Calculated properties

PET-OMat-S (machine-learned potential) predicts that La$_{2}$Cu$_{2}$I (lanthanum copper iodide) (space group P-6m2) has a volume per atom of 27.7 A^3/atom.
SevenNet-l3i5 (machine-learned potential) gives Hf2CN (space group R-3m) (-0.75% uniaxial strain along [0001]) a volume per atom of 12.1 A^3/atom.
DFT-PBE gives LuScTa2Se8 (space group Cm) (-1.5% biaxial strain in the (010) plane) a volume per atom of 27.1 A^3/atom.
DFT-PBE predicts that PtNi$_{5}$ intermetallic (space group Pmmm) (uniaxial [001] strain of -1%) has a volume per atom of 11.8 A^3/atom.
r2SCAN+D3(BJ) gives HfSSe (space group P3m1) (+1.5% biaxial strain in the (0001) plane) a volume per atom of 24.2 A^3/atom.
PET-MAD-S 1.6 (machine-learned potential) predicts that Ga3AlAs2Bi2 (space group Pm) has a volume per atom of 27.3 A^3/atom.
DFT-PBE gives Pb$_{4}$HgS$_{5}$ (lead mercury sulfide) (space group I-4m2) a volume per atom of 34.5 A^3/atom.
DFT-PBE gives Ca2RuSnO6 (space group I4/m, #87) (remark: not the ground state) a volume per atom of 12.5 A^3/atom.
PET-OMat-S (machine-learned potential) predicts that CdCoO3 (space group P4/mmm) (at 2 GPa) has a volume per atom of 10.8 A^3/atom.
DFT-PBEsol gives ordered Zr$_{0.5}$Ti$_{0.5}$Si (space group Pmc2$_{1}$) (-1.2% (001) biaxial strain) a volume per atom of 15.8 A^3/atom.
GFN1-xTB (tight binding) predicts that ordered Mo$_{0.25}$W$_{0.75}$S$_{2}$ (space group R3m) (-1.5% (0001) biaxial strain) has a volume per atom of 16.6 A^3/atom.
DFT-PBEsol predicts that GaAl$_{5}$Sb$_{6}$ (gallium aluminum antimonide) (space group Pmm2) has a volume per atom of 29.2 A^3/atom.
When TlGaSe2 (I4/mcm) is measured, the volume is 26.01 Å³/atom (diffraction). MACE-MPA-0 (machine-learned potential) predicts that TlGaSe$_{2}$ (thallium gallium selenide) (space group I222) has a volume per atom of 27.6 A^3/atom.
DFT-PBE predicts that Pb3S2Se (space group P-3m1) (+0.75% uniaxial strain along [0001]) has a volume per atom of 28.0 A^3/atom.
DFT-PBE gives Co2CO (space group P-6m2) a volume per atom of 8.4 A^3/atom.
MACE-MPA-0 (machine-learned potential) predicts that HfMoS$_{3}$ (hafnium molybdenum sulfide) (space group P2$_{1}$/m) has a volume per atom of 18.1 A^3/atom.
DFT-PBE predicts that ordered Sc$_{0.25}$In$_{0.5}$Al$_{0.25}$N (space group P4mm) (uniaxial [110] strain of +2.4%) has a volume per atom of 11.8 A^3/atom.
PET-OMat-S (machine-learned potential) gives InBP$_{2}$ (space group P-3m1) a volume per atom of 18.0 A^3/atom.
DFT-PBE gives ZrTi$_{2}$NbSi$_{8}$ (zirconium titanium niobium silicide) (space group Pm) (uniaxial [100] strain of -1%) a volume per atom of 15.1 A^3/atom.
As measured, TiLaO3 (Pnma) has a volume of 12.52 Å³/atom (diffraction). PET-OMat-S (machine-learned potential) gives orthorhombic TiLaO$_{3}$ a volume per atom of 12.6 A^3/atom.
PBE+D3(BJ) predicts that ordered AlTe$_{0.5}$Se$_{0.5}$ (space group R3m) has a volume per atom of 27.4 A^3/atom.
rigid-ion Morse (force field) gives ordered Zr$_{0.5}$Ti$_{0.5}$O$_{2}$ (space group I-4m2) (uniaxial [001] strain of -1.5%) a volume per atom of 12.8 A^3/atom.
DFT-PBEsol gives Pb$_{3}$C$_{2}$Ge (space group Cmc2$_{1}$) (pressure: 2 GPa) a volume per atom of 21.2 A^3/atom.
DFT-PBE predicts that Au$_{2}$CuInSn intermetallic (space group P3m1) (-1.5% (11-20) biaxial strain) has a volume per atom of 20.5 A^3/atom.
When unstrained ScAlO3 (Pnma) is measured, the volume is 9.30 Å³/atom (293 K, diffraction). DFT-PBEsol gives ScAlO$_{3}$ (scandium aluminum oxide) (space group R3c) (uniaxial [1-100] strain of -1%) a volume per atom of 9.7 A^3/atom.
Stillinger-Weber (force field) gives ordered Cd$_{0.2}$Zn$_{0.8}$S (space group R3m) a volume per atom of 20.7 A^3/atom.
GFN1-xTB (tight binding) predicts that ZrSi$_{7}$C$_{8}$ (space group Pm) has a volume per atom of 11.9 A^3/atom.
DFT-PBE predicts that Ba$_{3}$ZrPb$_{2}$O$_{9}$ (barium zirconium lead oxide) (space group P4/mmm) has a volume per atom of 15.9 A^3/atom.
PET-OMat-S (machine-learned potential) gives ordered Ta$_{0.75}$Nb$_{0.25}$Co$_{2}$ (space group R3m) (+1.5% (0001) biaxial strain) a volume per atom of 12.9 A^3/atom.
DFT-PBEsol predicts that Nb$_{7}$NiSi$_{8}$ (niobium nickel silicide) (space group Pm) has a volume per atom of 14.8 A^3/atom.
In the lab, RhNaO2 (R-3m) shows a volume of 10.75 Å³/atom (diffraction). PET-OMat-S (machine-learned potential) gives O3-RhNaO$_{2}$ (space group R-3m) a volume per atom of 11.1 A^3/atom.
DFT-PBEsol gives Ge$_{2}$CN$_{4}$ (space group Aea2) a volume per atom of 14.8 A^3/atom.